Computed values

monoclinic Y₄RhNi (C2/c, no. 15); HSE06; theoretical E_gap 0.00 eV
tetragonal BaCaPt (100) (P4/nmm, no. 129), 11.8 Å thin film; r2SCAN+SOC; theoretical E_gap 0.00 eV
K2NiF4-type Cs₂AgF₄ (001) (I4/mmm, no. 139), 14.4 Å thin film; optPBE-vdW; theoretical E_gap 0.00 eV; vs measured: bulk Cs2AgF4 (phase not stated): optical gap 2.2 eV (optical absorption)
orthorhombic BeZn₃Se₂S₂ (Cmm2, no. 35); GLLB-SC; theoretical E_gap 3.50 eV
tetragonal YZrCo₂ (110) (P4/mmm, no. 123), 9.0 Å thin film; HSE06; theoretical E_gap 0.00 eV
rhombohedral AgMnSe₂ (112̄0) (R3m, no. 160), 7.3 Å thin film; HSE06 (remark: not the ground state); theoretical E_gap 0.18 eV
Sc4PdNi3 (R-3m), (10-10) surface, 5.2 Å film; r2SCAN+rVV10; theoretical E_gap 0.00 eV
orthorhombic Rb₂VCl₃F (100) (Immm, no. 71), 10.5 Å thin film; HISS (remark: not the ground state); theoretical E_gap 3.67 eV
rhombohedral Ti₂PSe₂ (R3̄m, no. 166); HISS; theoretical E_gap 0.00 eV
RbCrSe2 (R3m); mBEEF; theoretical E_gap 1.33 eV
tetragonal Hf₃Mn₂Fe (101) (P4/mmm, no. 123), 11.8 Å thin film; WC; theoretical E_gap 0.00 eV
monoclinic IrPtGe₂ (010) (P2₁/m, no. 11), 5.5 Å thin film; r2SCAN; theoretical E_gap 0.00 eV
monoclinic SrAg₂SnS₂Se₂ (C2, no. 5); M06-2X; theoretical E_gap 3.56 eV
hexagonal Zr₃RhCo₂Ga₃ (101̄0) (P6̄2m, no. 189), 6.0 Å thin film; r2SCAN; theoretical E_gap 0.00 eV
Ca2Mg5Y (I4/mmm), (100) surface, 8.0 Å film; r2SCAN; theoretical E_gap 0.00 eV
orthorhombic Nb₃V₃C₄ (Amm2, no. 38); HSE06; theoretical E_gap 0.00 eV
tetragonal Fe₄Al₃Si (110) (P4/mmm, no. 123), 9.9 Å thin film; MS0; theoretical E_gap 0.00 eV
MoO3-II (P21/m); r2SCAN+rVV10; theoretical E_gap 2.26 eV; vs measured: MoO3 (orthorhombic alpha-MoO3, Pnma): band gap 3.2 eV
monoclinic Bi₂InS₄Cl (C2/m, no. 12); HSE06 (remark: doubtful: it relaxed to a cell whose proportions differ from the given one's by over 8%); theoretical E_gap 2.64 eV
MgTe (R-3m), sheet, 1 layer; r2SCAN+D3(BJ); theoretical E_gap 3.48 eV; vs measured: bulk MgTe (phase not stated): band gap 3.49 eV
monoclinic Ag₂SiTe₃ (P2₁/c, no. 14); HSE06; theoretical E_gap 1.04 eV
monoclinic Sc₃As₂S (C2/m, no. 12); HSE12s; theoretical E_gap 0.00 eV
tetragonal SrFeB (100) (P4/nmm, no. 129), 7.4 Å thin film; HSEsol; theoretical E_gap 0.00 eV
orthorhombic Rb₂SbF₅ (001) (Cmcm, no. 63), 13.6 Å thin film; r2SCAN+D4; theoretical E_gap 4.98 eV